Computed values

cubic AgAlSn (space group F-43m) by PET-OMat-S (machine-learned potential) => bulk modulus 64 GPa
Hf4Nb4AlIn (space group Cmmm) by DFT (PBEsol) => bulk modulus 132 GPa
cubic AuNbTi2 (space group Fm-3m) by OFR2 => computed bandgap 0.00 eV
trigonal CdHgSe3Zn (space group P3m1) by DFT (PBEsol) => E_form -0.45 eV/atom
AlZr6Sn (space group P-6m2) by DFT (PBEsol) => theoretical density 6.856 g/cc, mean nearest-neighbour distance 3.048 angstrom, lattice constant a 6.170 angstrom, unit-cell edge length c 5.092 angstrom, average Al-site bond length (12 nearest neighbors) 3.086 angstrom
CdHg4Se2Te3 (space group I-4m2) by Stillinger-Weber (force field) => atomic volume 31.5 Å^3/atom
tetragonal MgSn2Y (space group P4/mmm) by PET-OMat-S (machine-learned potential) => elastic tensor component C44 23.86 GPa, Poisson's ratio (Hill) 0.316, speed of sound (longitudinal, polycrystalline) 3.875 km/s, polycrystalline transverse sound velocity 2.011 km/s, Θ_D (elastic) 229.5 K
rhombohedral Ag4Ru (space group R-3m) by optB88-vdW => mean density of states in a window of roughly ±0.2 eV centred on E_F 0.700 states/eV per atom, spin polarization around the Fermi energy -0.55 %, maximum atom-resolved spin moment 0.829 Bohr magnetons
rhombohedral AsBi3Ga4 (space group R3m) by SevenNet-l3i5 (machine-learned potential) (remark: without LO-TO splitting) => highest Γ-point phonon frequency 206 1/cm
tetragonal Bi3KMg4 (space group P4/mmm) by DFT (r2SCAN) => E_form -0.45 eV/atom
HgZn3S3Se (space group P3m1) by PET-OMAD-S (machine-learned potential) => lowest zone-center optical phonon frequency (negative if imaginary) 29.08 1/cm, mean phonon thermal conductivity κ_ph at a temperature of 300 K 2.960 W/(m·K), phonon thermal conductivity perpendicular to the c-axis at 300 K 3.739 W/(m·K), κ_ph ∥ c at 300 K 1.403 W/(m·K), Tr(κ_L)/3 at 300 K with zero isotopic mass variance 3.069 W/(m·K)
tetragonal AuH3Rb (space group I4/mmm) by optPBE-vdW => elastic tensor component C33 32.58 GPa, elastic tensor component C44 9.70 GPa, frequency of the highest optical mode at Γ in the computed cell 1895 1/cm, Poisson's ratio (Hill) 0.236, speed of sound (longitudinal, polycrystalline) 2.269 km/s, polycrystalline transverse sound velocity 1.333 km/s
B3 MgTe by B3PW91 => computed bandgap 3.60 eV; vs experimental value: band gap 3.5 eV (quoted in the Experimental column of Table 1)
cubic IrRhSnZn (space group F-43m) by PET-MAD-S 1.6 (machine-learned potential) => E_form -0.37 eV/atom
tetragonal Mo2V5 (space group I4/mmm) by DFT (r2SCAN) (remark: without LO-TO splitting) => highest Γ-point phonon frequency 290 1/cm
hexagonal AlAuNb (space group P6_3/mmc) by DFT (r2SCAN) => phonon-induced electrical resistivity parallel to the basal plane at 300 K 74.98 μΩ-cm, phonon-limited resistivity along the c axis at 300 K 48.05 μΩ-cm, λ 0.543, conduction-electron mean free path at 300 K 3.119 nm
tetragonal In2NiPd (space group P4/mmm) by DFT (r2SCAN) => phonon-induced electrical resistivity parallel to the basal plane at 300 K 9.410 μΩ-cm, phonon-limited resistivity along the c axis at 300 K 10.74 μΩ-cm, λ 0.422, conduction-electron mean free path at 300 K 11.82 nm
cubic Ni2O4Sn (space group Fd-3m), on the lattice of Ni2GeO4 by DFT (r2SCAN) => lowest zone-center optical phonon frequency (negative if imaginary) 132.4 1/cm
In2BiSe (space group R-3m), on the lattice of In2BiTe by WC => computed bandgap 0.00 eV
hexagonal AlC2Hf4Sn (space group P-6m2) by DFT (LDA) => computed bandgap 0.00 eV
tetragonal GaZr5 (space group P4/mmm) by DFT (LDA) => E_form -0.18 eV/atom
wolframite-type GaNbO4 by DFT (PBEsol) => polycrystalline transverse sound velocity 3.641 km/s, Θ_D (elastic) 553.5 K
orthorhombic CdLi2Se2SnTe2 (space group Fmm2) by DFT (PBEsol) (remark: doubtful) => m_h* (harmonic average over directions) 0.309 m₀
orthorhombic MoSi2W (space group Imm2) by hybrid DFT (HSE06) => lowest zone-center optical phonon frequency (negative if imaginary) 126.5 1/cm
NaGeSb (space group P3m1) by DFT (PBEsol) => atomic volume 27.3 Å^3/atom
NaAgAl2S4 (space group I-4), +2% biaxial strain in the (001) plane, other dimensions held by HISS (remark: without LO-TO splitting) => highest Γ-point phonon frequency 439 1/cm
tetragonal SnTe3 (space group P4/mmm) by DFT (r2SCAN) (remark: doubtful) => mean density of states in a window of roughly ±0.2 eV centred on E_F 0.488 states/eV per atom, ⟨v_F⟩ 9.735 10⁵ m/s
hexagonal Co3Ga2Sr (space group P6/mmm) by hybrid DFT (HSE06) (remark: doubtful) => atomic volume 17.7 Å^3/atom
cubic In2OY6 (space group Fm-3m) by hybrid DFT (HSE06) => mean density of states in a window of roughly ±0.2 eV centred on E_F 0.721 states/eV per atom
tetragonal CaO2Sr (space group I4_1/amd), +3% uniaxial strain along [110] by DFT (PBEsol) => static dielectric constant ε_0 30.3
trigonal HfSe3TeZr (space group P3m1), -1.5% uniaxial strain along [1-100] by r²SCAN+D3(BJ) => lowest zone-center optical phonon frequency (negative if imaginary) 21.57 1/cm
monoclinic Al2Ti5 (space group C2/m) by PET-OMAD-S (machine-learned potential) => VRH shear modulus G 54.94 GPa, modulus of elasticity (Hill average) 140.6 GPa, Poisson's ratio (Hill) 0.280, speed of sound (longitudinal, polycrystalline) 6.468 km/s, polycrystalline transverse sound velocity 3.579 km/s, Θ_D (elastic) 468.9 K